DFT results

- perovskite potassium zinc trifluoride: WC average volume per atom 13.4 Å^3/atom; vs experiment: volume = 13.29 Å³/atom (diffraction)
- Au2S (space group Pn-3m), +2% biaxial strain in the (001) plane: DFT (PBEsol) average volume per atom 24.0 Å^3/atom; vs experiment: unstrained Au2S (Pn-3m): volume = 21.09 Å³/atom (diffraction)